| Formula | Space group | Case | lab value | Functional | Average volume per atom [A^3/atom] |
|---|---|---|---|---|---|
| B1 C1 Mn4 | I422 | - | - | r²SCAN | 8 |
| Ge2 La2 Te1 | R-3m | - | - | GGA-PBEsol | 27 |
| ordered LaCo2Sb0.5As1.5 | Amm2 | - | - | GGA-PBEsol | 17 |
| ordered Ba0.5Sr0.5PbBr4 | P-1 | - | - | rVV10 | 37 |
| Ge3 Pd1 Sr1 | Fmm2 | - | - | LDA | 20 |
| Sn4GeSi3 | R3m | - | - | HISS | 27 |
| ordered Ga0.75Al0.25As0.5Sb0.5 | P3m1 | - | - | GGA-PBEsol | 26 |
| Al1 Ga1 Pd1 | P-6m2 | - | - | WC | 15 |
| Cd3 Rh4 Ti1 | P4/mmm | - | - | HSE | 16 |
| C2 Si2 V1 W3 | P3m1 | - | - | r²SCAN | 12 |
| Al1 Ni2 Pd1 | P4/mmm | - | - | HSE03 | 13 |
| Zr3NbN4 | Pmm2 | - | - | SevenNet-0 (machine-learned potential) | 12 |
| Cs2 H6 In1 Na1 | Fm-3m | at 3 gigapascals | - | OFR2 | 15 |
| Br1 Lu3 O4 | P4/mmm | - | - | MACE-MPA-0 (machine-learned potential) | 16 |
| ordered Hf0.5Zr0.5SeTe | P-3m1 | - | - | r²SCAN+D3(BJ) | 28 |
| CuC2NH2Br | P-1 | (010) plane strained biaxially by -1.2% | unstrained CuC2NH2Br (P-1): volume 13.89 Å³/atom (120 K, diffraction) | r²SCAN+D4 | 13 |
| Ag1 Al1 Ti1 | P6_3/mmc | - | - | r²SCAN | 16 |
| rock-salt LiBr | Fm-3m | - | volume 20.81 Å³/atom (diffraction) | LDA | 19 |
| ordered In0.5Ga0.25Al0.25P | I-42m | - | - | GGA-PBEsol | 23 |
| Bi1 Mn4 Rh4 Sb3 | P-43m | - | - | GGA-PBEsol | 18 |
| LN-type zinc metatitanate | - | - | - | PET-MAD-S 1.6 (machine-learned potential) | 10 |
| ordered BaCaSi0.5Ge0.5O4 | Pm | - | - | GAM | 16 |
| S3 Sb1 Tl1 | Cmc2_1 | - | - | r²SCAN+D3(BJ) | 24 |
| ordered CuIn0.5Al0.5S2 | I-4 | - | - | GGA-PBEsol | 19 |